First-principles data

Mn<sub>5</sub>Cd<sub>4</sub>SbTe<sub>8</sub> in No. 119 by r2SCAN+rVV10, quasi-harmonic to first order → α<sub>L</sub> (directional avg., 300 K, r2SCAN+vdW) 3.5 10⁻⁶/K, average linear thermal expansion coefficient from 300 to 1000 K calculated with r2SCAN 4.0 10⁻⁶/K, thermodynamic Gruneisen parameter γ<sub>th</sub> at T = 300 K from the r2SCAN meta-GGA 0.36, constant-volume thermal pressure coefficient at 300 K from the r2SCAN functional 0.44 MPa/K
wurtzite AlSb in P63mc by r2SCAN+rVV10, quasi-harmonic to first order → α<sub>L</sub> (directional avg., 300 K, r2SCAN+vdW) 4.3 10⁻⁶/K, average linear thermal expansion coefficient from 300 to 1000 K calculated with r2SCAN 4.9 10⁻⁶/K, thermodynamic Gruneisen parameter γ<sub>th</sub> at T = 300 K from the r2SCAN meta-GGA 0.56, constant-volume thermal pressure coefficient at 300 K from the r2SCAN functional 0.72 MPa/K [experiment: AlSb (F-43m): linear thermal expansion coefficient = 4.2 10⁻⁶/K (300 K), Grüneisen parameter = 0.6 (high-temperature value, thermal expansion)]
Cu4Mn13Al11Te32 in P-4 by r2SCAN+rVV10, quasi-harmonic to first order → α<sub>L</sub> (directional avg., 300 K, r2SCAN+vdW) 5.6 10⁻⁶/K, average linear thermal expansion coefficient from 300 to 1000 K calculated with r2SCAN 6.1 10⁻⁶/K, thermodynamic Gruneisen parameter γ<sub>th</sub> at T = 300 K from the r2SCAN meta-GGA 0.51, constant-volume thermal pressure coefficient at 300 K from the r2SCAN functional 0.67 MPa/K